crystal, symmetry, functional, remark, result, observed
Li₇NbO₆, "R3, No. 146", DFT-r2SCAN, -, "lattice thermal conductivity along the a axis at 300 K from the Boltzmann transport equation with r2SCAN 3.38 W/m·K; b-axis lattice thermal conductivity at 300 K from the Boltzmann transport equation with r2SCAN 3.38 W/m·K; c-axis phonon thermal conductivity κ_ph at T = 300 K (Boltzmann transport equation, r²SCAN meta-GGA) 4.65 W/m·K; phonon MFP at 50% of cumulative κ_L at 300 K from the Boltzmann transport equation with r2SCAN 18.8 nm; direction-averaged phonon thermal conductivity of the isotopically pure crystal at 300 K from the Boltzmann transport equation with r2SCAN 3.81 W/m·K; Γ_4ph/Γ_total of heat-carrying phonons at 300 K (r2SCAN, BTE) 8.5 %", -
LiNbO3-type ZnSnO₃, "R3c, No. 161", DFT-r2SCAN, -, "lattice thermal conductivity along the a axis at 300 K from the Boltzmann transport equation with r2SCAN 7.49 W/m·K; b-axis lattice thermal conductivity at 300 K from the Boltzmann transport equation with r2SCAN 7.49 W/m·K; c-axis phonon thermal conductivity κ_ph at T = 300 K (Boltzmann transport equation, r²SCAN meta-GGA) 8.65 W/m·K; phonon MFP at 50% of cumulative κ_L at 300 K from the Boltzmann transport equation with r2SCAN 57.2 nm; direction-averaged phonon thermal conductivity of the isotopically pure crystal at 300 K from the Boltzmann transport equation with r2SCAN 7.98 W/m·K; Γ_4ph/Γ_total of heat-carrying phonons at 300 K (r2SCAN, BTE) 13.0 %", -
Mo2O3, R-3c, DFT-r2SCAN, without scattering by electrons, "lattice thermal conductivity along the a axis at 300 K from the Boltzmann transport equation with r2SCAN 34.46 W/m·K; b-axis lattice thermal conductivity at 300 K from the Boltzmann transport equation with r2SCAN 34.46 W/m·K; c-axis phonon thermal conductivity κ_ph at T = 300 K (Boltzmann transport equation, r²SCAN meta-GGA) 48.45 W/m·K; direction-averaged phonon thermal conductivity of the isotopically pure crystal at 300 K from the Boltzmann transport equation with r2SCAN 43.78 W/m·K; max. principal κ_L (300 K, BTE, r2SCAN) 48.45 W/m·K", -
AlGeP, "P3m1, No. 156", DFT-r2SCAN, -, "lattice thermal conductivity along the a axis at 300 K from the Boltzmann transport equation with r2SCAN 54.84 W/m·K; b-axis lattice thermal conductivity at 300 K from the Boltzmann transport equation with r2SCAN 54.84 W/m·K; c-axis phonon thermal conductivity κ_ph at T = 300 K (Boltzmann transport equation, r²SCAN meta-GGA) 30.69 W/m·K; phonon MFP at 50% of cumulative κ_L at 300 K from the Boltzmann transport equation with r2SCAN 157.1 nm; direction-averaged phonon thermal conductivity of the isotopically pure crystal at 300 K from the Boltzmann transport equation with r2SCAN 50.63 W/m·K; Γ_4ph/Γ_total of heat-carrying phonons at 300 K (r2SCAN, BTE) 7.0 %", -
diamond-cubic Ge, "Fd3̄m, No. 227", DFT-r2SCAN, -, "lattice thermal conductivity along the a axis at 300 K from the Boltzmann transport equation with r2SCAN 62.24 W/m·K; b-axis lattice thermal conductivity at 300 K from the Boltzmann transport equation with r2SCAN 62.24 W/m·K; c-axis phonon thermal conductivity κ_ph at T = 300 K (Boltzmann transport equation, r²SCAN meta-GGA) 62.24 W/m·K; phonon MFP at 50% of cumulative κ_L at 300 K from the Boltzmann transport equation with r2SCAN 350.7 nm; direction-averaged phonon thermal conductivity of the isotopically pure crystal at 300 K from the Boltzmann transport equation with r2SCAN 70.68 W/m·K; Γ_4ph/Γ_total of heat-carrying phonons at 300 K (r2SCAN, BTE) 8.5 %", "thermal conductivity 60 W/(m K) (bulk), thermal conductivity 59.9 W/(m K) (diamond, 300 K)"
SrZnCl₄, "I4₁/a, No. 88", DFT-r2SCAN, -, "lattice thermal conductivity along the a axis at 300 K from the Boltzmann transport equation with r2SCAN 1.48 W/m·K; b-axis lattice thermal conductivity at 300 K from the Boltzmann transport equation with r2SCAN 1.48 W/m·K; c-axis phonon thermal conductivity κ_ph at T = 300 K (Boltzmann transport equation, r²SCAN meta-GGA) 1.19 W/m·K; phonon MFP at 50% of cumulative κ_L at 300 K from the Boltzmann transport equation with r2SCAN 14.6 nm; direction-averaged phonon thermal conductivity of the isotopically pure crystal at 300 K from the Boltzmann transport equation with r2SCAN 1.40 W/m·K; Γ_4ph/Γ_total of heat-carrying phonons at 300 K (r2SCAN, BTE) 11.6 %", -
rocksalt BaTe, "Fm3̄m, No. 225", DFT-r2SCAN, -, "lattice thermal conductivity along the a axis at 300 K from the Boltzmann transport equation with r2SCAN 8.36 W/m·K; b-axis lattice thermal conductivity at 300 K from the Boltzmann transport equation with r2SCAN 8.36 W/m·K; c-axis phonon thermal conductivity κ_ph at T = 300 K (Boltzmann transport equation, r²SCAN meta-GGA) 8.36 W/m·K; phonon MFP at 50% of cumulative κ_L at 300 K from the Boltzmann transport equation with r2SCAN 38.3 nm; direction-averaged phonon thermal conductivity of the isotopically pure crystal at 300 K from the Boltzmann transport equation with r2SCAN 8.58 W/m·K; Γ_4ph/Γ_total of heat-carrying phonons (r2SCAN, 300 K) 21.71 %", -
Lu₂ZrO₅, "Cmcm, No. 63", DFT-r2SCAN, -, "lattice thermal conductivity along the a axis at 300 K from the Boltzmann transport equation with r2SCAN 12.78 W/m·K; b-axis lattice thermal conductivity at 300 K from the Boltzmann transport equation with r2SCAN 8.69 W/m·K; c-axis phonon thermal conductivity κ_ph at T = 300 K (Boltzmann transport equation, r²SCAN meta-GGA) 13.90 W/m·K; phonon MFP at 50% of cumulative κ_L at 300 K from the Boltzmann transport equation with r2SCAN 84.8 nm; direction-averaged phonon thermal conductivity of the isotopically pure crystal at 300 K from the Boltzmann transport equation with r2SCAN 11.82 W/m·K; Γ_4ph/Γ_total of heat-carrying phonons at 300 K (r2SCAN, BTE) 5.6 %", -
layered perovskite Sr₂TiO₄, -, DFT-r2SCAN, -, "lattice thermal conductivity along the a axis at 300 K from the Boltzmann transport equation with r2SCAN 6.54 W/m·K; b-axis lattice thermal conductivity at 300 K from the Boltzmann transport equation with r2SCAN 6.54 W/m·K; c-axis phonon thermal conductivity κ_ph at T = 300 K (Boltzmann transport equation, r²SCAN meta-GGA) 4.99 W/m·K; phonon MFP at 50% of cumulative κ_L at 300 K from the Boltzmann transport equation with r2SCAN 10.8 nm; direction-averaged phonon thermal conductivity of the isotopically pure crystal at 300 K from the Boltzmann transport equation with r2SCAN 6.04 W/m·K; Γ_4ph/Γ_total of heat-carrying phonons at 300 K (r2SCAN, BTE) 11.4 %", "Sr2TiO4 (I4/mmm): thermal conductivity 2.9 W/(m K) (film, 200 nm, along c, 295 K, time-domain thermoreflectance)"
Ga₂Al₂GeO₈, "C2/m, No. 12", DFT-r2SCAN, -, "lattice thermal conductivity along the a axis at 300 K from the Boltzmann transport equation with r2SCAN 13.54 W/m·K; b-axis lattice thermal conductivity at 300 K from the Boltzmann transport equation with r2SCAN 35.31 W/m·K; c-axis phonon thermal conductivity κ_ph at T = 300 K (Boltzmann transport equation, r²SCAN meta-GGA) 17.36 W/m·K; phonon MFP at 50% of cumulative κ_L at 300 K from the Boltzmann transport equation with r2SCAN 78.9 nm; direction-averaged phonon thermal conductivity of the isotopically pure crystal at 300 K from the Boltzmann transport equation with r2SCAN 22.81 W/m·K; Γ_4ph/Γ_total of heat-carrying phonons at 300 K (r2SCAN, BTE) 2.9 %", -
MgZnS₂, "P4̄m2, No. 115", DFT-r2SCAN, -, "lattice thermal conductivity along the a axis at 300 K from the Boltzmann transport equation with r2SCAN 18.92 W/m·K; b-axis lattice thermal conductivity at 300 K from the Boltzmann transport equation with r2SCAN 18.92 W/m·K; c-axis phonon thermal conductivity κ_ph at T = 300 K (Boltzmann transport equation, r²SCAN meta-GGA) 15.00 W/m·K; phonon MFP at 50% of cumulative κ_L at 300 K from the Boltzmann transport equation with r2SCAN 96.1 nm; direction-averaged phonon thermal conductivity of the isotopically pure crystal at 300 K from the Boltzmann transport equation with r2SCAN 18.55 W/m·K; Γ_4ph/Γ_total of heat-carrying phonons at 300 K (r2SCAN, BTE) 9.7 %", -
CdSiAsP, I212121, r2SCAN+rVV10, -, "lattice thermal conductivity along the a axis at 300 K from the Boltzmann transport equation with r2SCAN 9.14 W/m·K; b-axis lattice thermal conductivity at 300 K from the Boltzmann transport equation with r2SCAN 8.86 W/m·K; c-axis phonon thermal conductivity κ_ph at T = 300 K (Boltzmann transport equation, r²SCAN meta-GGA) 8.21 W/m·K; phonon MFP at 50% of cumulative κ_L at 300 K from the Boltzmann transport equation with r2SCAN 302.6 nm; direction-averaged phonon thermal conductivity of the isotopically pure crystal at 300 K from the Boltzmann transport equation with r2SCAN 8.89 W/m·K; Γ_4ph/Γ_total of heat-carrying phonons at 300 K (r2SCAN, BTE) 12.0 %", -
GaAl4Sb5, Imm2, DFT-r2SCAN, -, "lattice thermal conductivity along the a axis at 300 K from the Boltzmann transport equation with r2SCAN 43.37 W/m·K; b-axis lattice thermal conductivity at 300 K from the Boltzmann transport equation with r2SCAN 33.20 W/m·K; c-axis phonon thermal conductivity κ_ph at T = 300 K (Boltzmann transport equation, r²SCAN meta-GGA) 37.49 W/m·K; phonon MFP at 50% of cumulative κ_L at 300 K from the Boltzmann transport equation with r2SCAN 655.4 nm; direction-averaged phonon thermal conductivity of the isotopically pure crystal at 300 K from the Boltzmann transport equation with r2SCAN 38.87 W/m·K; Γ_4ph/Γ_total of heat-carrying phonons at 300 K (r2SCAN, BTE) 15.0 %", -
Na₂MnS₂, "Ibam, No. 72", r2SCAN+rVV10, without scattering by spins, "lattice thermal conductivity along the a axis at 300 K from the Boltzmann transport equation with r2SCAN 2.37 W/m·K; b-axis lattice thermal conductivity at 300 K from the Boltzmann transport equation with r2SCAN 1.52 W/m·K; c-axis phonon thermal conductivity κ_ph at T = 300 K (Boltzmann transport equation, r²SCAN meta-GGA) 2.21 W/m·K; direction-averaged phonon thermal conductivity of the isotopically pure crystal at 300 K from the Boltzmann transport equation with r2SCAN 2.04 W/m·K; max. principal κ_L (300 K, BTE, r2SCAN) 2.37 W/m·K", -
PrZnSbO, P4/nmm, DFT-r2SCAN, -, "lattice thermal conductivity along the a axis at 300 K from the Boltzmann transport equation with r2SCAN 4.43 W/m·K; b-axis lattice thermal conductivity at 300 K from the Boltzmann transport equation with r2SCAN 4.43 W/m·K; c-axis phonon thermal conductivity κ_ph at T = 300 K (Boltzmann transport equation, r²SCAN meta-GGA) 1.87 W/m·K; phonon MFP at 50% of cumulative κ_L at 300 K from the Boltzmann transport equation with r2SCAN 12.9 nm; direction-averaged phonon thermal conductivity of the isotopically pure crystal at 300 K from the Boltzmann transport equation with r2SCAN 3.59 W/m·K; Γ_4ph/Γ_total of heat-carrying phonons at 300 K (r2SCAN, BTE) 12.4 %", -
Li₂CeAs₂, "P3̄m1, No. 164", DFT-r2SCAN, -, "lattice thermal conductivity along the a axis at 300 K from the Boltzmann transport equation with r2SCAN 13.87 W/m·K; b-axis lattice thermal conductivity at 300 K from the Boltzmann transport equation with r2SCAN 13.87 W/m·K; c-axis phonon thermal conductivity κ_ph at T = 300 K (Boltzmann transport equation, r²SCAN meta-GGA) 7.04 W/m·K; phonon MFP at 50% of cumulative κ_L at 300 K from the Boltzmann transport equation with r2SCAN 61.3 nm; direction-averaged phonon thermal conductivity of the isotopically pure crystal at 300 K from the Boltzmann transport equation with r2SCAN 11.66 W/m·K; Γ_4ph/Γ_total of heat-carrying phonons at 300 K (r2SCAN, BTE) 10.1 %", -